Computed values

[MACE-MPA-0 (machine-learned potential)] trinickel aluminide (Ni3Al) in Fm-3m, no. 225, pressure: 3 GPa: lowest optical phonon at the zone centre (negative if imaginary) = 182.9 cm⁻¹
[PBEsol] Co3PdNi3 in R3, no. 146: volume = 11 Å³/atom
[PBEsol+D3] gallium nitride (GaN), nanosheet: lowest optical phonon at the zone centre (negative if imaginary) = 257.6 cm⁻¹
[PBEsol] rock-salt sodium bromide in Fm-3m, no. 225: volume = 26 Å³/atom; vs measured: volume = 26.64 Å³/atom (diffraction)
[PBE] NbGeO4 in P2/c, no. 13: volume = 11 Å³/atom
[PBEsol] Cd2SeTe in R3m, no. 160: energy relative to the P-3m1 structure = -101.5 meV/atom
[PBE] Na4TeO5 in P-1, at 16 GPa (remark: doubtful): hole mass (harmonic mean over directions) = 5.438 m_e
[GW (G0W0@PBEsol)] InAlP2 in P-4m2, no. 115: theoretical smallest direct gap = 2.456 eV; vs measured: Al0.5In0.5P (alloy, F-43m): smallest direct gap = 2.61 eV (film, 6e+17 carriers per cm³, p-type cladding layer in laser structure, photoreflectance)
[PBE+U] KTmCoF6 in P321, no. 150: energy of formation = -3.5 eV/atom
[PBE] TiO2 in Fd-3m: density = 1.794 g/cm³, mean distance to the nearest neighbour = 1.817 Å, lattice constant a = 8.393 Å, mean distance from the Ti site to its 4 nearest neighbours = 1.817 Å; vs measured: TiO2 (phase not stated): density = 4.26 g/cm³
[MACE-MPA-0 (machine-learned potential)] AgCuAl2S4 in I-4: shear modulus (Hill average) = 22.58 GPa, Young's modulus (Hill average) = 60.86 GPa, elastic constant C11 = 85.82 GPa, elastic constant C12 = 56.87 GPa, elastic constant C13 = 57.98 GPa, elastic constant C33 = 82.76 GPa
[SCAN] tantalum arsenide (TaAs) in I4_1md, no. 109 (remark: doubtful: it includes the strain energy of another functional's geometry): energy of formation = -0.6 eV/atom
[PET-OMat-S (machine-learned potential)] Ag5In3Sb4 in Pmm2, +5.4% shear strain between [001] and [010]: energy relative to the unstrained cell = 3.009 meV/atom, shear stress = 0.675 GPa
[r2SCAN+D3(BJ)] cesium fluorosilicate (Cs2SiF6) in Fm-3m, no. 225: theoretical band gap = 8.2 eV
[PBEsol] TaNbV2O10 in P4, +2.4% uniaxial strain along [001], other dimensions held: energy relative to the unstrained cell = 2.425 meV/atom, uniaxial stress, positive in tension = 2.636 GPa
[LDA] Ba2LaNbO6 in P4/mmm, no. 123, pressure: 7.5 GPa: theoretical band gap = 0.0 eV